Cd5HgSe6 in Cm (-1.2% uniaxial strain along [100]) was studied in SevenNet-l3i5+D3(BJ) (machine-learned potential), where its volume equals 29 A^3/atom. Within PBE, InCu7O4 in P2/m (+3% biaxial strain in the (100) plane) is found to have a volume of 15 A^3/atom. GaAl2Bi3 in Imm2 was studied in PBEsol, where its volume equals 32 A^3/atom. orthorhombic Zn3K2P2Br2 in Ima2, no. 46 was studied in PBE, where its volume equals 28 A^3/atom. trigonal Mg3Sb2 in P-3m1, no. 164 was studied in PBE, where its volume equals 27 A^3/atom. Experiment gives it a volume of 26.18 Å³/atom (diffraction). Within PET-OMat-S (machine-learned potential), trigonal Co2Fe in P-3m1, no. 164 is found to have a volume of 11 A^3/atom. trigonal TaSiC2 in P3m1, no. 156 (-1.5% isotropic strain within the (0001) plane) was studied in PBEsol, where its volume equals 12 A^3/atom. Within PW91, orthorhombic Zr2PbBaO6 in Pmm2, no. 25 is found to have a volume of 15 A^3/atom.